- tetragonal perovskite potassium manganese trifluoride [I4/mcm, No. 140]: SCAN+rVV10 maximum local spin moment 4.563 μB; vs experiment: KMnF3 (Pnma): ordered moment = 4.8 μB (for Mn, 10 K, neutron powder diffraction)
- Gd3AlO [C222, No. 21]: HISS maximum local spin moment 7.094 μB
- In2HfO5, (001) film, about 11 Å thick (on the ordered crystal's own axes), with V for the outermost In: DFT (r2SCAN) maximum local spin moment 1.825 μB
- Co3TlInO8 [Cm, No. 8]: DFT-LDA (remark: doubtful: the smearing may have much effect on the result) maximum local spin moment 0.357 μB